First-principles data

cubic boron arsenide in F-43m, no. 216 (biaxially strained by -0.8% in the (001) plane) was studied in HSE06@PBE, where its calculated band-gap energy equals 1.75 eV. In experiments on unstrained BAs (cubic, F-43m), the band gap is 1.81 eV.
Within PBEsol, ordered Mg0.4Zn0.6O in Imm2, no. 44 is found to have a directional harmonic mean hole mass ⟨1/mh*⟩⁻¹ of 1.207 mₑ.
hexagonal La2O3 in P-3m1 was studied in LDA (remark: doubtful), where its CBM effective mass equals 1.30 mₑ.
InBP2 in P-4m2 (+2% biaxial strain in the (001) plane) was studied in PBEsol, where its calculated smallest valence-to-conduction band gap at the same k-point equals 0.481 eV.
InGaSeTe in Fmmm, no. 69 ([010] axis strained uniaxially by +0.75%) was studied in PBEsol, where its volume equals 26.9 A^3/atom.
3C-SiC in F-43m was studied in PBE, where its calculated band-gap energy equals 1.38 eV. As measured, it has a band gap of 2.3 eV (3C, indirect).
Within rev-vdW-DF2, Sn2GePb in P3m1, no. 156 ([0001] axis strained uniaxially by -2%) is found to have a calculated band-gap energy of 0.00 eV.
Within WC, Cu4Ag2GaSn in Amm2, no. 38 (biaxially strained by +2% in the (010) plane) is found to have a calculated band-gap energy of 0.00 eV.
Within PBE, HfTiCN in P3m1, no. 156 is found to have a lowest Γ-point phonon frequency excluding acoustic modes (imaginary reported as negative) of 188.3 cm-1.
Co2PtNi9 in P4/mmm was studied in PET-OMat-S (machine-learned potential), where its volume equals 11.2 A^3/atom.
Within PBE, bcc vanadium is found to have a DOS within ~0.2 eV of EF of 1.707 states/eV per atom and a mean carrier speed at the Fermi energy of 4.086 10⁵ m/s.
CoPd in P-3m1, no. 164 was studied in PBE, where its total magnetic moment per atom equals 1.05 μ_B/atom. Measurements on CoPd (alloy, Fm-3m) find a saturation moment per atom of 1.165 μB (magnetic induction).
ordered Mg0.2Zn0.8O in R3m, no. 160 (biaxially strained by +1% in the (0001) plane) was studied in LDA, where its directional harmonic mean hole mass ⟨1/mh*⟩⁻¹ equals 0.510 mₑ.
An atomically thin sheet of GeSb2SeTe3 was studied in r2SCAN (remark: without LO-TO splitting), where its highest Γ-point phonon frequency equals 187 cm-1.
Within HSE06, zinc-blende gallium antimonide in F-43m, no. 216 (constrained to the AlSb lattice) is found to have a calculated band-gap energy of 0.25 eV. Experiment gives unstrained GaSb (zinc blende, F-43m) a band gap of 0.81 eV (0 K, temperature-dependent photoluminescence).
InAlCO in P3m1, no. 156 (biaxially strained by -2.4% in the (0001) plane) was studied in PBE+D3 (remark: doubtful: the average over energy may be far from the value at the Fermi level itself, and can even change the other way), where its DOS within ~0.2 eV of EF equals 0.141 states/eV per atom.